Computed values

[r2SCAN] trigonal CaCdFe5Zn5 (P3m1): net magnetic moment = 1.0 μB/atom
[PBEsol] trigonal Mo2Rh3 (P-3m1), under 10 GPa: density of states within about 0.2 eV of the Fermi level = 1.259 states/eV per atom
[MACE-MPA-0 (machine-learned potential)] monoclinic TaNb2W3C5 (Cm), -2% biaxial strain parallel to (010): volume = 12 Å³/atom
[LDA] alpha-Si3N4, +2.4% equibiaxial strain in (0001), other strain components zero: mean distance to the nearest neighbour = 1.747 Å, shortest distance from Si to its first shell of neighbours = 1.740 Å, longest distance from Si to its first shell of neighbours = 1.767 Å
[PBE+D3(BJ)] hexagonal ordered GaSe0.5S0.5 (P6_3mc) (remark: doubtful; without LO-TO splitting): highest zone-center phonon frequency = 343 cm-1; vs experiment: GaSe0.5S0.5 (alloy, layered hexagonal, P63/mmc): highest zone-centre phonon 340 cm⁻¹ (Raman spectroscopy)
[PBEsol] monoclinic NaLi2Bi3S6 (C2/m): volume = 22 Å³/atom
[PBE] NbNi9Ga2 (P4/mmm) (remark: doubtful): density of states within about 0.4 eV of the Fermi level = 0.534 states/eV per atom
[PBEsol] Sc2SeTe2, isolated sheet: electron affinity = 5.1 eV
[PBE+SOC] orthorhombic ordered Si0.1Ge0.9 (Imm2): calculated smallest direct gap = 0.166 eV
[PET-OMAD-S (machine-learned potential)] tetragonal Cd2HgTe3 (I-4m2), -0.8% biaxial strain parallel to (001): energy relative to the unstrained cell = 0.451 meV/atom, mean in-plane stress, positive in tension = -0.266 GPa
[PBE] SnFeGe (Ima2), spins ferromagnetic: volume = 17 Å³/atom
[HSE03] HgMgS2 (P3m1): calculated smallest direct gap = 1.491 eV